Crystal & Space group & Method & Remark & Result & experiment \\
\hline
Cu2SnTe3 & Pm & rev-vdW-DF2 & - & net magnetic moment μ 0.0 μ_B/atom & - \\
IrPoI & No. 12 & r²SCAN+rVV10 & - & enthalpy of formation -0.1 eV per atom & - \\
CaInF$_{3}$ & No. 160 & r2SCAN & without LO-TO splitting & highest Γ-point phonon frequency 370 cm⁻¹ & - \\
Cu$_{2}$GaAlTe$_{4}$ & No. 121 & HSE06 & - & calculated smallest direct gap 1.12 eV; ρ 5.52 g cm⁻³; signed distance to the hull of all other phases (positive above) 11 meV/atom & Cu2GaAlTe4 (alloy, I-42d): band gap = 1.42 eV (nanostructure) \\